DFT results

compound  symmetry  system  method  remark  computed band gap [eV]  experiment
TiMoN2  R-3m  -  hybrid DFT (HSE06)  -  0.00  -
Hg6Se5Te  P-3m1  same cell size and shape as Sn6Se5Te  DFT (r2SCAN)  -  0.00  -
Hf2Ti4NiSb  Pm  under biaxial strain of +1.6% in the (100) plane  HSE12s  -  0.00  -
CaCrS2  P4/nmm  -  PBEsol+DMFT  -  0.00  -
CdPbSeTe  P4/nmm  -  hybrid DFT (HSE06)  -  0.55  -
MgCd2Zn3Te6  Cm  (010)-plane biaxial strain: -2.25%, cell clamped out of plane  hybrid DFT (HSE06)  -  1.97  -
PbCdSe2  Amm2  -  TASK  -  0.25  -
Rb2NaCoH6  P-3m1  [0001]–[1-100] shear strain: +3.6%  DFT (PBEsol)  -  1.86  -
Ni2AgCu5  Pmm2  -3% uniaxial strain along [100]  DFT (PBEsol)  -  0.00  -
MnS2  Fd-3m  -  hybrid DFT (HSE06)  doubtful: the gap is so narrow that the bands may be crossed or inverted  0.13  MnS2 (Pa-3): band gap 2.0 eV (approximate value quoted from Zhou et al.)
ScBiO4  Cmmm  under biaxial strain of +1% in the (010) plane  GW (G0W0 from HSE06)  -  2.18  -
In2Cu3SnSb3  Cm  -  DFT (r2SCAN)  -  0.00  -